Benchmark for PdC10N2H8Cl4 (P-1)

Volume: experiment: 13.29 Å³/atom (150 K, diffraction) | calculated: r2SCAN+rVV10 12.69 Å³/atom